Simulation summary

niningerite (MgS)
functional: GGA-PBE
V/N: 17.9 A^3/atom
measured: volume 17.61 Å³/atom (diffraction)

Zr2VN in P63/mmc
functional: r2SCAN meta-GGA
remark: doubtful: it includes the strain energy of another functional's geometry
formation energy per atom: -0.81 eV atom⁻¹

Mo₃W₂Nb in Cmm2, no. 35, +1.5% biaxial strain in the (010) plane
functional: GGA-PBE
V/N: 16.5 A^3/atom

Al₅CuMoW in P4/mmm, no. 123, -3% biaxial strain in the (110) plane
functional: GGA-PBE
a: 3.741 Å
c: 8.043 Å
density: 7.061 g cm⁻³
average nearest-neighbor distance: 2.591 Å
minimum distance from W to its nearest neighbors: 2.591 Å
maximum first-shell W–neighbour separation r_max: 2.698 Å

ReNbSi in P-62m, no. 189
functional: GGA-PBEsol
formation energy per atom: -0.56 eV atom⁻¹

Cr2WMoN4 in Pmm2, -1.5% biaxial strain in the (001) plane
functional: GGA-PBEsol
V/N: 8.9 A^3/atom

Ni₄LaCsAs₄ in C2/m, no. 12
functional: MACE-MPA-0 (machine-learned potential)
B_0: 66 GPa

GeSi4 in Cm, +1% biaxial strain in the (100) plane
functional: PBE0@PBE
calculated min. direct gap: 2.146 eV

NiPdPt₂Si₄ in Pm, no. 6, +1% biaxial strain in the (100) plane
functional: MACE-MPA-0 (machine-learned potential)
strain energy per atom: 2.118 meV per atom
average in-plane stress (σ_xx + σ_yy)/2 (tensile > 0): 2.336 GPa

SnVS₂Se₂ in P3m1, no. 156, +0.8% biaxial strain in the (0001) plane
functional: rev-vdW-DF2
density of states within about 0.2 eV of the Fermi energy: 0.465 states/eV per atom
spin polarization near the Fermi level: 77.58 %
largest single-site spin moment (m_max): 1.200 Bohr magnetons
strain energy per atom: 1.171 meV per atom
average in-plane stress (σ_xx + σ_yy)/2 (tensile > 0): 0.963 GPa

MgCu2O3, sheet
functional: DFT-LDA
remark: doubtful
electron work function: 4.79 eV

cubic BaTiO3 in Pm-3m, +2% uniaxial strain along [111]
functional: rigid-ion Morse (force field)
strain energy per atom: 4.817 meV per atom
uniaxial stress (tension positive): 5.989 GPa